Calculated properties

Ba₃ZnO₄ (space group R-3c) by PBEsol -> unit cell dimension a 7.827 Å, c 16.36 Å, ρ_calc 6.214 g/cm3, average nearest-neighbor distance 2.302 Å
Y₃C (space group R-3m), at 1.5 GPa by r2SCAN -> unit cell dimension a 3.572 Å, c 27.27 Å, ρ_calc 4.607 g/cm3, average nearest-neighbor distance 2.742 Å, distance from yttrium to the closest atom in its first coordination shell 2.465 Å, longest Y bond length in the first coordination shell 3.803 Å
Zn₄P₆N₁₂S (space group I-43m), -1.5% uniaxial strain along [111] by r2SCAN -> unit cell dimension a 8.148 Å, ρ_calc 3.977 g/cm3, average nearest-neighbor distance 1.722 Å, distance from phosphorus to the closest atom in its first coordination shell 1.622 Å, longest P bond length in the first coordination shell 1.628 Å, average Poisson strain 0.373 % [expt.: unstrained Zn4P6N12S (cubic, I-43m): a = 8.204 Å; unstrained Zn4P6N12S (cubic, I-43m): density 3.86 g/cm³ (X-ray density from lattice parameter)]
Rb2CaSe2O8 (space group R-3m), -1.5% biaxial strain in the (0001) plane by HSE06 -> unit cell dimension a 5.655 Å, c 22.05 Å, ρ_calc 4.053 g/cm3, average nearest-neighbor distance 1.866 Å, distance from calcium to the closest atom in its first coordination shell 2.516 Å, longest Ca bond length in the first coordination shell 2.516 Å
Ba2SrIn2As4 (space group C2/m), +1.6% biaxial strain in the (001) plane by HSE06 -> unit cell dimension a 17.02 Å, b-axis lattice constant 4.422 Å, c 7.826 Å, ρ_calc 5.316 g/cm3, average nearest-neighbor distance 2.861 Å, distance from indium to the closest atom in its first coordination shell 2.602 Å
Ta₂FeSi₂ (space group P4/mbm), at 4 GPa by r2SCAN -> unit cell dimension a 5.857 Å, c 4.042 Å, ρ_calc 11.35 g/cm3, average nearest-neighbor distance 2.388 Å, distance from iron to the closest atom in its first coordination shell 2.255 Å, longest Fe bond length in the first coordination shell 2.255 Å
Ti₄SnS₆Se₄ (space group P3m1), at 0.5 GPa by r2SCAN+rVV10 -> unit cell dimension a 3.520 Å, c 29.32 Å, ρ_calc 4.319 g/cm3, average nearest-neighbor distance 2.485 Å, mean distance d_avg of the 6 nearest atoms from the Ti site 2.483 Å
Ag₂InBi₃ (space group Amm2) by r2SCAN -> unit cell dimension a 3.445 Å, b-axis lattice constant 5.090 Å, c 18.22 Å, ρ_calc 9.950 g/cm3, average nearest-neighbor distance 2.992 Å
Pd₃Si₄ (space group R-3m) by r2SCAN -> unit cell dimension a 3.799 Å, c 26.47 Å, ρ_calc 6.498 g/cm3, average nearest-neighbor distance 2.482 Å, distance from silicon to the closest atom in its first coordination shell 2.444 Å, longest Si bond length in the first coordination shell 2.591 Å
C14H14N4O6 (space group P-1) by r2SCAN+D3(BJ) -> unit cell dimension a 3.638 Å, b-axis lattice constant 7.404 Å, c 12.35 Å, ρ_calc 1.685 g/cm3, average nearest-neighbor distance 1.135 Å, distance from hydrogen to the closest atom in its first coordination shell 1.017 Å [expt.: a = 3.671, b = 7.603, c = 12.478 Å (single crystal, 100 K, single-crystal X-ray diffraction, on the paper's own axes)]
gamma-ZrH (space group P42/mmc), +0.8% biaxial strain in the (001) plane by r2SCAN -> unit cell dimension a 3.279 Å, c 4.925 Å, ρ_calc 5.786 g/cm3, average nearest-neighbor distance 2.050 Å, distance from zirconium to the closest atom in its first coordination shell 2.050 Å, longest Zr bond length in the first coordination shell 2.050 Å [expt.: unstrained ZrH (P42/mmc): a = 3.243, c = 4.948 Å (diffraction)]
SnGeSSe₃ (space group P2₁/m), +1.5% biaxial strain in the (100) plane by HSE06+D3 -> unit cell dimension a 6.229 Å, b-axis lattice constant 3.714 Å, c 12.82 Å, ρ_calc 5.155 g/cm3, average nearest-neighbor distance 2.542 Å, distance from germanium to the closest atom in its first coordination shell 2.430 Å
pyrite-type lithium superoxide by r2SCAN -> unit cell dimension a 4.771 Å, ρ_calc 2.382 g/cm3, average nearest-neighbor distance 1.585 Å, distance from oxygen to the closest atom in its first coordination shell 1.342 Å, longest O bond length in the first coordination shell 1.342 Å
Mn₄Rh₄CoIr₃Si₄ (space group P-43m) by PBEsol -> unit cell dimension a 5.894 Å, ρ_calc 11.19 g/cm3, average nearest-neighbor distance 2.522 Å
Rb₃MnFe₂F₉ (space group P4/mmm) by PBE+U -> unit cell dimension a 4.303 Å, c 12.60 Å
C4H5NO4S (space group P-1) by r2SCAN+D3(BJ) -> unit cell dimension a 6.192 Å, b-axis lattice constant 7.392 Å, c 7.623 Å, ρ_calc 1.837 g/cm3, average nearest-neighbor distance 1.205 Å, distance from hydrogen to the closest atom in its first coordination shell 1.050 Å [expt.: a = 6.331, b = 7.472, c = 7.715 Å (150 K, X-ray diffraction, on the paper's own axes)]
Mo₄SeTe₇ (space group P3m1) by r2SCAN+rVV10 -> unit cell dimension a 3.516 Å, c 28.16 Å, ρ_calc 7.468 g/cm3, average nearest-neighbor distance 2.694 Å
Mn5Fe (space group Amm2) by r2SCAN -> unit cell dimension a 3.946 Å, b-axis lattice constant 2.449 Å, c 12.80 Å, ρ_calc 8.878 g/cm3, average nearest-neighbor distance 2.424 Å
NbMnIrAl (space group F-43m) by r2SCAN -> unit cell dimension a 6.087 Å, ρ_calc 10.81 g/cm3, average nearest-neighbor distance 2.636 Å
CO₂ (carbon dioxide) (space group Pbcn), at 4.5 GPa by HSE06+D3 -> unit cell dimension a 4.447 Å, b-axis lattice constant 5.841 Å, c 5.432 Å, ρ_calc 2.072 g/cm3, average nearest-neighbor distance 1.160 Å, distance from oxygen to the closest atom in its first coordination shell 1.160 Å [expt.: CO2 (solid, Pa-3) at ambient pressure: density 1.56 g/cm³ (solid)]
TiVRh (space group P2/c), +3% biaxial strain in the (001) plane by r2SCAN -> unit cell dimension a 6.233 Å, b-axis lattice constant 6.384 Å, c 9.461 Å, ρ_calc 7.546 g/cm3, average nearest-neighbor distance 2.557 Å, distance from vanadium to the closest atom in its first coordination shell 2.527 Å
Mg₄ZrAg₅ (space group P4/mmm), -1% biaxial strain in the (110) plane by r2SCAN -> unit cell dimension a 3.170 Å, c 17.99 Å, ρ_calc 6.686 g/cm3, average nearest-neighbor distance 2.839 Å, distance from silver to the closest atom in its first coordination shell 2.819 Å, longest Ag bond length in the first coordination shell 3.497 Å
PbMgSn₃Se₂Te₃ (space group Amm2), -0.5% biaxial strain in the (001) plane by r2SCAN -> unit cell dimension a 6.177 Å, b-axis lattice constant 6.179 Å, c 31.13 Å, ρ_calc 6.307 g/cm3, average nearest-neighbor distance 2.940 Å, distance from tin to the closest atom in its first coordination shell 2.826 Å
C4Cl3CoO4Ge (space group R3), at 1.5 GPa by r2SCAN+D3(BJ) -> unit cell dimension a 9.487 Å, c 8.593 Å, ρ_calc 2.603 g/cm3, average nearest-neighbor distance 1.499 Å, distance from chlorine to the closest atom in its first coordination shell 2.154 Å, longest Cl bond length in the first coordination shell 2.154 Å